Simulation summary

YSc2Pd3 (space group P4/mmm) by r2SCAN+rVV10 -> average volume per atom 19 Å³ per atom
B2 AuMg (space group Pm-3m), +0.75% biaxial strain in the (001) plane by SOGGA -> average volume per atom 17 Å³ per atom [measured: unstrained AuMg (Pm-3m): volume = 17.48 Å³/atom (diffraction)]
Ni1 Rh5 (space group P4/mmm) by r2SCAN-L -> average volume per atom 14 Å³ per atom
Ag1 Au1 S1 (space group P2$_{1}$/m), +2% biaxial strain in the (100) plane by rVV10 -> average volume per atom 23 Å³ per atom
chalcopyrite MgSiP$_{2}$, -0.75% uniaxial strain along [001] by DFT-r2SCAN -> average volume per atom 21 Å³ per atom [measured: unstrained MgSiP2 (I-42d): volume = 20.65 Å³/atom (diffraction)]
Ca1 N1 Pt1 (space group P4$_{2}$/mmc) by DFT-HSE06 -> average volume per atom 17 Å³ per atom
Cu2 O4 Sc1 Y1 (space group P$\bar{3}$m1) by rev-vdW-DF2 -> average volume per atom 14 Å³ per atom
Rb (space group Fddd) by MACE-MPA-0 (machine-learned potential) (remark: doubtful: it relaxed to a cell whose proportions differ from the given one's by over 8%) -> average volume per atom 97 Å³ per atom [measured: Rb (Im-3m): volume = 88.37 Å³/atom (77 K, diffraction)]
Ge1 O4 Ti1 (space group I$\bar{4}$m2), -3% biaxial strain in the (001) plane by DFT-HSE06 -> average volume per atom 11 Å³ per atom
GaAl4As5 (space group Cm) by HISS -> average volume per atom 23 Å³ per atom
Al2 As3 Ga4 P3 (space group P$\bar{4}$m2) by DFT-PBEsol -> average volume per atom 21 Å³ per atom
CS14 (space group R-3m), at 4.5 GPa by SevenNet-0+D3(BJ) (machine-learned potential) -> average volume per atom 21 Å³ per atom [measured: CS14 (R-3m) at ambient pressure: volume = 25.30 Å³/atom (diffraction)]